formula  system  expt.  method  work function [eV]
2H graphite (C)  two-dimensional (2D) nanosheet, 4 layers  C (P63/mmc): work function 4.8 eV (film, 7 layers, Kelvin probe force microscopy in ultra-high vacuum)  vdW-DF-cx  4.40